Co2NiCu2 (Imm2) by MACE-MPA-0 (machine-learned potential) -> G_VRH 81.59 GPa, polycrystalline Young's modulus (Hill) 211.7 GPa
ordered Zr₀.₂Ti₀.₈N (R3̄m) by PET-OMAD-S (machine-learned potential) -> G_VRH 153.9 GPa, polycrystalline Young's modulus (Hill) 385.9 GPa, elastic modulus C11 452.8 GPa, elastic modulus C12 144.6 GPa, elastic modulus C13 184.3 GPa, elastic modulus C33 416.3 GPa
ordered Ga₀.₅Al₀.₅P (P4̄m2) by PBEsol -> G_VRH 49.17 GPa, polycrystalline Young's modulus (Hill) 123.8 GPa, elastic modulus C11 160.7 GPa, elastic modulus C12 33.39 GPa, elastic modulus C13 63.11 GPa
ordered In₀.₅Ga₀.₅S (P6̄m2) by PET-OMat-S+D3(BJ) (machine-learned potential) -> G_VRH 23.33 GPa, polycrystalline Young's modulus (Hill) 57.41 GPa, elastic modulus C11 96.06 GPa, elastic modulus C12 32.47 GPa, elastic modulus C13 9.25 GPa, elastic modulus C33 50.20 GPa
GaAlN2 (P3m1) by PBE -> G_VRH 111.3 GPa, polycrystalline Young's modulus (Hill) 277.8 GPa, energy relative to the Pmn21 phase 3.50 meV/atom, ν_VRH 0.248, empirical-model Hv 16.81 GPa
Sr₂TiPbO₆ (Fm3̄m) by PBE -> G_VRH 67.79 GPa, polycrystalline Young's modulus (Hill) 174.8 GPa, elastic modulus C11 255.0 GPa, elastic modulus C12 79.52 GPa, elastic modulus C44 56.99 GPa
potassium phosphide (P6₃/mmc) by PET-OMAD-S (machine-learned potential) -> G_VRH 6.51 GPa, polycrystalline Young's modulus (Hill) 16.94 GPa, elastic modulus C11 24.04 GPa, elastic modulus C12 13.32 GPa, elastic modulus C13 4.99 GPa, elastic modulus C33 33.02 GPa
PbSi7 (Pm) by PET-OMat-S (machine-learned potential) -> G_VRH 45.27 GPa, polycrystalline Young's modulus (Hill) 112.5 GPa, ν_VRH 0.242, v_L (polycrystal) 5.977 km/s, transverse sound velocity v_t of the polycrystalline aggregate 3.487 km/s, Debye temperature from elastic constants 407.8 K
WO3 (Pm-3m) by PBEsol -> G_VRH 131.5 GPa, polycrystalline Young's modulus (Hill) 335.5 GPa, elastic modulus C11 656.8 GPa, elastic modulus C12 45.97 GPa, elastic modulus C44 68.68 GPa
Ca₂Bi₂O₅ (P2₁/c) by MACE-MPA-0 (machine-learned potential) -> G_VRH 18.23 GPa, polycrystalline Young's modulus (Hill) 48.13 GPa
KTe2O6 (Fd-3m) by MACE-MPA-0 (machine-learned potential) -> G_VRH 48.58 GPa, polycrystalline Young's modulus (Hill) 125.0 GPa, elastic modulus C11 159.6 GPa, elastic modulus C12 66.13 GPa, elastic modulus C44 49.84 GPa, ν_VRH 0.286
yttrium niobate (P2/c) by r²SCAN -> G_VRH 70.34 GPa, polycrystalline Young's modulus (Hill) 184.4 GPa, ν_VRH 0.310, v_L (polycrystal) 6.779 km/s, transverse sound velocity v_t of the polycrystalline aggregate 3.554 km/s
SrCdPCl (Pmm2), lattice parameters set to CaCdPCl values by PET-OMat-S (machine-learned potential) -> G_VRH 19.35 GPa, polycrystalline Young's modulus (Hill) 51.83 GPa, ν_VRH 0.339, v_L (polycrystal) 4.180 km/s, transverse sound velocity v_t of the polycrystalline aggregate 2.062 km/s, Debye temperature from elastic constants 237.9 K
body-centered cubic lithium metal by PET-OMat-S (machine-learned potential) -> G_VRH 3.77 GPa, polycrystalline Young's modulus (Hill) 10.32 GPa, elastic modulus C11 13.96 GPa, elastic modulus C12 12.72 GPa, elastic modulus C44 9.79 GPa; vs measured: shear modulus = 4.4 GPa (Voigt-Reuss-Hill average of measured elastic constants), Young's modulus = 11.5 GPa (bcc), C11 = 13.5 GPa (cubic, single crystal, 298 K, adiabatic), C12 = 11.4 GPa (bcc, 298 K), C44 = 10.8 GPa (single crystal)
Ti4C3N (Pm-3m) by MACE-MPA-0 (machine-learned potential) -> G_VRH 209.8 GPa, polycrystalline Young's modulus (Hill) 506.9 GPa, elastic modulus C11 610.6 GPa, elastic modulus C12 128.7 GPa, elastic modulus C44 191.3 GPa, ν_VRH 0.208
B2NP (R3m) by MACE-MPA-0 (machine-learned potential) -> G_VRH 115.1 GPa, polycrystalline Young's modulus (Hill) 293.6 GPa, elastic modulus C11 327.2 GPa, elastic modulus C12 125.7 GPa, elastic modulus C13 146.8 GPa, elastic modulus C33 521.4 GPa
yttrium platinum antimonide (F4̄3m) by SevenNet-l3i5+D3(BJ) (machine-learned potential) -> G_VRH 40.44 GPa, polycrystalline Young's modulus (Hill) 107.8 GPa, elastic modulus C11 158.8 GPa, elastic modulus C12 82.15 GPa, elastic modulus C44 41.89 GPa, ν_VRH 0.333
GeTi₂O₆ (C2) by rigid-ion Morse (force field) (remark: doubtful) -> G_VRH 18.61 GPa, polycrystalline Young's modulus (Hill) 52.49 GPa, ν_VRH 0.410, v_L (polycrystal) 6.797 km/s, transverse sound velocity v_t of the polycrystalline aggregate 2.655 km/s, Debye temperature from elastic constants 339.0 K
LiDy4MnCd2 (R-3m) by SevenNet-l3i5 (machine-learned potential) -> G_VRH 11.89 GPa, polycrystalline Young's modulus (Hill) 32.83 GPa, elastic modulus C11 76.61 GPa, elastic modulus C12 43.85 GPa, elastic modulus C13 37.46 GPa, elastic modulus C33 44.69 GPa
wurtzite indium(III) phosphide by PBE -> G_VRH 30.83 GPa, polycrystalline Young's modulus (Hill) 78.85 GPa, elastic modulus C11 104.1 GPa, elastic modulus C12 42.46 GPa, elastic modulus C13 30.68 GPa; vs measured: InP (F-43m): shear modulus = 34.3 GPa (isotropic average of measured elastic constants); InP (zincblende, F-43m): Young's modulus = 93.8 GPa (isotropic polycrystal average)
SiC7 (P-43m) by PET-OMAD-S (machine-learned potential) -> G_VRH 309.9 GPa, polycrystalline Young's modulus (Hill) 711.0 GPa, elastic modulus C11 670.9 GPa, elastic modulus C12 168.6 GPa, elastic modulus C44 356.6 GPa
RhCo (Pm) by PET-OMat-S (machine-learned potential) -> G_VRH 107.3 GPa, polycrystalline Young's modulus (Hill) 261.3 GPa, ν_VRH 0.217, v_L (polycrystal) 5.299 km/s, transverse sound velocity v_t of the polycrystalline aggregate 3.185 km/s, Debye temperature from elastic constants 449.6 K
ReMn₂Cu₃Al₆ (C2/m) by PET-OMat-S (machine-learned potential) -> G_VRH 55.30 GPa, polycrystalline Young's modulus (Hill) 145.8 GPa
CuZnS₂ (Pmc2₁) by PET-OMAD-S (machine-learned potential) -> G_VRH 19.40 GPa, polycrystalline Young's modulus (Hill) 53.92 GPa
In₂GaN₃ (P3m1) by r²SCAN -> G_VRH 64.93 GPa, polycrystalline Young's modulus (Hill) 170.5 GPa, elastic modulus C11 252.6 GPa, elastic modulus C12 102.7 GPa, elastic modulus C13 87.93 GPa
MnFeSi₄ (I422) by MACE-MPA-0 (machine-learned potential) -> G_VRH 68.69 GPa, polycrystalline Young's modulus (Hill) 176.9 GPa, elastic modulus C11 260.6 GPa, elastic modulus C12 99.13 GPa, elastic modulus C13 82.27 GPa, elastic modulus C33 209.7 GPa
NaCuBr₂ (P4/mmm) by LDA -> G_VRH 17.45 GPa, polycrystalline Young's modulus (Hill) 46.56 GPa, elastic modulus C11 67.94 GPa, elastic modulus C12 45.14 GPa, elastic modulus C13 26.35 GPa
CaPbSe2 (R-3m) by MACE-MPA-0 (machine-learned potential) -> G_VRH 25.99 GPa, polycrystalline Young's modulus (Hill) 65.22 GPa, elastic modulus C11 76.81 GPa, elastic modulus C12 23.50 GPa, elastic modulus C13 31.72 GPa, elastic modulus C33 71.14 GPa
LiSb (P4/mmm) by PET-OMAD-S (machine-learned potential) -> G_VRH 14.76 GPa, polycrystalline Young's modulus (Hill) 39.43 GPa, elastic modulus C11 105.4 GPa, elastic modulus C12 11.13 GPa, elastic modulus C13 19.44 GPa, elastic modulus C33 58.65 GPa
YScGaN3 (Cm) by PET-OMat-S (machine-learned potential) -> G_VRH 62.14 GPa, polycrystalline Young's modulus (Hill) 161.6 GPa
cadmium sulphide (P6₃mc), lattice parameters set to CdSe values by PBE -> G_VRH 18.00 GPa, polycrystalline Young's modulus (Hill) 44.25 GPa, elastic modulus C11 53.03 GPa, elastic modulus C12 17.16 GPa, elastic modulus C13 12.14 GPa; vs measured: unstrained CdS (P63mc): Young's modulus = 45 GPa, C11 = 90.7 GPa, C13 = 51 GPa; unstrained CdS (hexagonal, P63mc): shear modulus = 15 GPa (polycrystal, 293 K); unstrained CdS (wurtzite, P63mc): C12 = 53.3 GPa
ordered Sn₀.₁₂₅Ge₀.₈₇₅ (P4̄3m), lattice parameters set to SnSi₇ values by PBE -> G_VRH 42.82 GPa, polycrystalline Young's modulus (Hill) 112.5 GPa, elastic modulus C11 141.6 GPa, elastic modulus C12 79.93 GPa, elastic modulus C44 53.33 GPa, ν_VRH 0.314